Computed values

Compound  Symmetry  System  Method  Remark  Result  expt.
ScH3O3  P63/m  -  DFT-PBEsol  -  static relative permittivity 19  -
Ga$_{5}$P$_{2}$As$_{2}$Sb  Cm, no. 8  biaxially strained by -1.5% in the (001) plane  HSE06@PBE  -  computed smallest direct gap 1.357 eV  -
zincblende cobalt mononitride  -  -1.2% axial strain in the [111] direction  DFT-PBE  -  density of electronic states g(E) within roughly 0.2 eV on either side of the Fermi level 0.741 states/eV per atom; ⟨v$_{F}$⟩ 4.884 10⁵ m/s; E$_{strained}$ − E$_{unstrained}$ 0.704 meV/atom; uniaxial stress (tension positive) -2.071 GPa  -
Bi$_{2}$O$_{2}$Se (bismuth oxyselenide)  I4/mmm, no. 139  -  PBE+D3(BJ)  -  G$_{VRH}$ 35.10 GPa; isotropic Young's modulus in the Voigt–Reuss–Hill (VRH) scheme 92.30 GPa; c$_{11}$ 158.6 GPa; c$_{12}$ 73.18 GPa; c$_{13}$ 43.47 GPa  Young's modulus = 59.9 GPa
Ti$_{2}$SSe$_{3}$  -  2D sheet, using the Sn$_{2}$SSe$_{3}$ cell parameters  DFT-r2SCAN  -  hole eff. mass (directional harmonic avg.) 0.269 m_0  -
Sn4SSe3  Pmm2  -  r2SCAN+rVV10  -  volume per atom 26 Å^3/atom  -
CaVMn2O7  Pmmn  -  PBE+U  -  a 5.403 angstrom; b 10.53 angstrom; unit-cell parameter c 5.162 angstrom  -
RuSb$_{4}$  P2$_{1}$/c, no. 14  -  DFT-PBE  -  θ$_{D}$ from elastic constants 212.3 K  -
CaAl2ZrO6  R32  -  SevenNet-0 (machine-learned potential)  -  volume per atom 10 Å^3/atom  -
SnH$_{2}$  Fm$\bar{3}$m, no. 225  -  DFT-PBEsol  -  density of electronic states g(E) within roughly 0.2 eV on either side of the Fermi level 0.217 states/eV per atom; ⟨v$_{F}$⟩ 10.95 10⁵ m/s  -
CdSeMoO6  -  sheet, +3% biaxial strain in its plane  HSE06@PBE  -  computed smallest direct gap 4.976 eV  -
ZrAl  P4/mmm  -  DFT-PBEsol  -  computed band gap 0.0 eV  ZrAl (Cmcm): band gap = 0 eV (metallic, no gap)
Ba2SrZr2Nb2O12  R-3m  -  DFT-PBE  doubtful: the result may have an error that comes from the set-up or the analysis  m$_{e}$* 0.60 m_0  -
WReS$_{4}$  P$\bar{6}$m2, no. 187  under 4 GPa  DFT-PBE  -  density of electronic states g(E) within roughly 0.2 eV on either side of the Fermi level 0.527 states/eV per atom; maximum spin magnetic moment on a single atom 0.000 μB  -
Li$_{5}$GaN$_{2}$Te  P4/mmm, no. 123  -  DFT (LDA)  -  computed band gap 0.5 eV  -
wurtzite cadmium sulfide  -  -  DFT-PBE  -  G$_{VRH}$ 17.50 GPa; isotropic Young's modulus in the Voigt–Reuss–Hill (VRH) scheme 47.38 GPa; c$_{11}$ 78.86 GPa; c$_{12}$ 45.04 GPa; c$_{13}$ 37.70 GPa  shear modulus = 15 GPa (hexagonal, polycrystal, 293 K), Young's modulus = 42 GPa (hexagonal, 293 K, polycrystal average from single-crystal data), C11 = 90.7 GPa, C12 = 53.2 GPa (hexagonal, single crystal, constant electric field), C13 = 46.2 GPa (single crystal, 298 K)
FePI  Pmn2$_{1}$, no. 31  using the FeAsI cell parameters  GW (G0W0 from PBEsol)  -  computed smallest direct gap 0.370 eV  -
Sn$_{2}$Ge$_{2}$SSe$_{3}$  Pm, no. 6  biaxially strained by +2.4% in the (001) plane  rev-vdW-DF2  -  computed smallest direct gap 0.870 eV  -
Sc$_{2}$H$_{3}$P$_{3}$O$_{9}$  P6$_{3}$/m, no. 176  biaxially strained by -0.75% in the (0001) plane  DFT-PBE  -  E$_{strained}$ − E$_{unstrained}$ 0.116 meV/atom; mean in-plane stress (negative in compression) -0.260 GPa  -
Ti$_{6}$IrAg  Pm$\bar{3}$, no. 200  -  DFT-PBEsol  -  density of electronic states g(E) within roughly 0.2 eV on either side of the Fermi level 1.309 states/eV per atom  -
BaPbTi$_{2}$O$_{6}$  Amm2, no. 38  +1.6% strain along [001], no Poisson relaxation  DFT-PBEsol  -  computed smallest direct gap 2.559 eV  -
Cd$_{4}$ZnTe$_{5}$  Imm2, no. 44  -  MACE-MPA-0 (machine-learned potential)  -  ΔH$_{f}$ -0.5 eV atom⁻¹  -
Eu$_{2}$STe  P4/mmm, no. 123  -  DFT-HSE06  -  maximum spin magnetic moment on a single atom 6.722 μB  -
SmMn$_{2}$Si$_{2}$  I4/mmm, no. 139  biaxially strained by -3% in the (001) plane  DFT-PBEsol  -  computed band gap 0.0 eV  -